Calculated properties

Ca$_8$SnGeP$_2$ (I4/mmm), at 1 GPa; LDA; volume 27.7 Å³/atom
KTlSeS (Ima2), under uniaxial strain of +2.25% in the [010] direction; PET-MAD-S 1.6 (machine-learned potential); volume 28.5 Å³/atom
KClF$_6$ (R$\bar{3}$), under uniaxial strain of +1.5% in the [11$\bar{2}$0] direction; PBEsol; volume 14.8 Å³/atom
AgAlSe2 (P3m1), +1.5% uniaxial strain along [1-100]; revTPSS; volume 21.3 Å³/atom; vs experimental value: unstrained AgAlSe2 (I-42d): volume 23.83 Å³/atom (diffraction)
Ba$_2$Sb (I4/mmm), under uniaxial strain of -1.5% in the [110] direction; PET-OMat-S (machine-learned potential); volume 43.9 Å³/atom
GaAl$_2$Sb$_3$ (C222); PBEsol; volume 29.1 Å³/atom
Mg$_3$NF$_3$ (Pm$\bar{3}$m); r2SCAN; volume 10.5 Å³/atom; vs experimental value: volume 10.71 Å³/atom (diffraction)
bismuth oxysulphide (Pnnm); r²SCAN+D3(BJ)+SOC; volume 17.8 Å³/atom